C28H16N4O2S2 (P-1): theory against experiment

Volume: calculated: r²SCAN+rVV10 10.49 Å³/atom | lab: 11.31 Å³/atom (298 K, diffraction)